DFT results

In experiments on CuBr (γ, F-43m), the band gap is 3.08 eV (0 K, direct). At the HSEsol level, beta-copper monobromide shows a calculated direct band gap of 2.041 eV. At the PBE level, the Mn-Co-Sn compound Mn<sub>3</sub>Co<sub>3</sub>Sn<sub>2</sub> [P-4m2] ((001)-plane biaxial strain: -0.8%) shows a N(E) within ~0.2 eV of E<sub>F</sub> of 0.965 states/eV per atom, a spin polarisation near the Fermi level of -63.60 % and a largest local magnetic moment (spin contribution) of 3.116 μB. Experimentally, CuSe (P63/mmc) has a volume of 19.31 Å³/atom (diffraction). At the PET-OMat-S (machine-learned potential) level, cupric selenide [F-43m] shows an atomic volume of 20.7 Å^3/atom. At the PBE level, Li<sub>2</sub>CoGeO<sub>4</sub> [P2/m] shows a largest local magnetic moment (spin contribution) of 2.537 μB. At the PBEsol level, cadmium lanthanum tantalum nitride (Cd<sub>2</sub>LaTaN<sub>4</sub>) [I-4m2] (under 12 GPa) shows a N(E) within ~0.2 eV of E<sub>F</sub> of 0.070 states/eV per atom. According to LDA, ordered NbS<sub>1.5</sub>Se<sub>0.5</sub> [R3m] (remark: doubtful: it includes the strain energy of another functional's geometry) has a ΔE<sub>f</sub> of -1.24 eV atom⁻¹. According to PBEsol, strontium copper hafnium oxide (SrCuHfO<sub>4</sub>) [I4mm] (under 2.5 GPa) has an atomic volume of 11.9 Å^3/atom. According to CHGNet 0.3.0 (machine-learned potential), Mn2FeTe3 [R-3c] (at 2 GPa) has an atomic volume of 18.2 Å^3/atom. At the PBE level, a two-dimensional structure of plumbic oxide shows an E<sub>vac</sub> − E<sub>VBM</sub> of 8.10 eV. At the PBEsol level, Pd2TeSe [P-6m2] (on the lattice of Cu2TeSe) shows a nearest-neighbor distance averaged over all atoms of 2.447 Å and a mean first-shell distance at the Pd site of 2.461 Å. Experimentally, BiTaO4 (Pnna) at ambient pressure has a volume of 13.72 Å³/atom (diffraction). According to PBE, bismuth orthotantalate [I-4m2] (under 5 GPa) has an atomic volume of 15.6 Å^3/atom. According to HSE06, lanthanum yttrium scandium oxide (LaYSc<sub>2</sub>O<sub>6</sub>) [R32] has a calculated E<sub>g</sub> of 5.64 eV. According to r²SCAN, niobium zirconium vanadium silicide (NbZrV<sub>2</sub>Si<sub>4</sub>) [Pmm2] has a ΔE<sub>f</sub> of -0.35 eV atom⁻¹. According to PBEsol, a two-dimensional structure of VSSe (remark: doubtful) has an E<sub>vac</sub> − E<sub>F</sub> of 5.79 eV. According to SCAN, titanium vanadium oxide (TiVO<sub>4</sub>) [Cmmm] has a N(E) within ~0.2 eV of E<sub>F</sub> of 0.445 states/eV per atom, a spin polarisation near the Fermi level of 100 % and a largest local magnetic moment (spin contribution) of 0.988 μB. In the lab, unstrained CaF2 (Fm-3m) shows a smallest direct gap of 12.1 eV (far-UV reflectance). According to PBE+D3(BJ), CaF2 [Fm-3m] (+1.5% uniaxial strain along [110]) has a calculated direct band gap of 7.447 eV. At the GFN1-xTB (tight binding) level, B<sub>4</sub>NPAs<sub>2</sub> [Pmm2] (under 1.5 GPa) shows a calculated E<sub>g</sub> of 0.00 eV. At the rev-vdW-DF2 level, chromium tantalum sulfide (CrTaS<sub>4</sub>) [P-6m2] (under 2 GPa) shows a cell length a of 3.172 Å, a lattice constant c of 11.73 Å, a D<sub>calc</sub> of 5.867 g/cm3, a nearest-neighbor distance averaged over all atoms of 2.381 Å, a minimum first-shell distance around Cr of 2.321 Å and a longest Cr–neighbour distance in the first coordination sphere of 2.321 Å. In experiments on unstrained Li2MnO3 (C2/m), the volume is 8.32 Å³/atom (diffraction). According to CHGNet 0.3.0 (machine-learned potential), layered Li<sub>2</sub>MnO<sub>3</sub> [C2/m] (under uniaxial strain of +0.8% in the [010] direction) has an atomic volume of 8.7 Å^3/atom. According to PET-OMat-S (machine-learned potential), Si<sub>6</sub>Ge<sub>5</sub>Sn [P3m1] has an atomic volume of 22.9 Å^3/atom. At the PBE level, ordered In<sub>0.5</sub>Al<sub>0.5</sub>N [R3m] (under uniaxial strain of -0.8% in the [0001] direction) shows an atomic volume of 13.2 Å^3/atom. According to LDA, molybdenum zirconium nitride (MoZr<sub>2</sub>N<sub>3</sub>) [P-3m1] (constrained to the HfZr<sub>2</sub>N<sub>3</sub> lattice) has a N(E) within ~0.2 eV of E<sub>F</sub> of 0.516 states/eV per atom. At the r2SCAN+rVV10 level, HfTiVN3 [P3m1] shows a N(E) within ~0.4 eV of E<sub>F</sub> of 0.510 states/eV per atom. According to PBE+D3, 3R-silver aluminium oxide (under uniaxial strain of -3.6% in the [0001] direction) has a calculated direct band gap of 2.874 eV.